ZrTiO4 (P-421m), -1% uniaxial strain along [001]
functional: r²SCAN+rVV10
V/N: 11.5 Å³/atom

rhombohedral MgCd5ZnTe7 (R3m, No. 160)
functional: r2SCAN
V/N: 34.1 Å³/atom

hexagonal SrPdCu4 (P-6m2, No. 187)
functional: PBEsol
V/N: 15.9 Å³/atom

cubic MnPtCoSn (F-43m, No. 216), pressure: 4 GPa
functional: PBEsol
V/N: 14.4 Å³/atom

Ti3Mo4 (I4/mmm), +0.8% biaxial strain in the (001) plane
functional: PET-MAD-S 1.6 (machine-learned potential)
V/N: 16.3 Å³/atom

hexagonal ordered Zr1.5Ti1.5Sn (P-6m2, No. 187)
functional: PBEsol
V/N: 19.5 Å³/atom

AgCa2GaTe4 (I-42m)
functional: PBEsol
V/N: 36.1 Å³/atom

rhombohedral Cd3Be2Se3Te2 (R3m, No. 160), pressure: 4 GPa
functional: PBEsol
V/N: 19.9 Å³/atom

tetragonal MoNiCuAl (P4mm, No. 99), (100) biaxial strain, ε = +1%
functional: PET-OMat-S (machine-learned potential)
V/N: 13.1 Å³/atom

monoclinic Rb2PdHg2Cl8 (C2/m, No. 12)
functional: HSE06
V/N: 30.5 Å³/atom
observed: volume = 27.85 Å³/atom (diffraction)

hexagonal Y2O3 (P-3m1, No. 164)
functional: MS0
V/N: 13.6 Å³/atom
observed: Y2O3 (Ia-3): volume = 14.89 Å³/atom (diffraction)

tetragonal XeF2 (I4/mmm, No. 139), uniaxial [001] strain of -1.5%
functional: HSE06+D3
V/N: 22.8 Å³/atom

hexagonal IrNi5 (P-62m, No. 189), (0001) biaxial strain, ε = +1.5%
functional: PBEsol
V/N: 11.3 Å³/atom

cubic MgErCu2 (Fm-3m, No. 225)
functional: PET-OMat-S (machine-learned potential)
remark: not the ground state
V/N: 17.8 Å³/atom

C14H14F2N2OZn (P-1)
functional: r²SCAN+D3(BJ)-ATM
V/N: 9.3 Å³/atom

monoclinic Ni2AgCu2Al5 (C2/m, No. 12), (010) biaxial strain, ε = -2.4%
functional: r2SCAN
V/N: 13.5 Å³/atom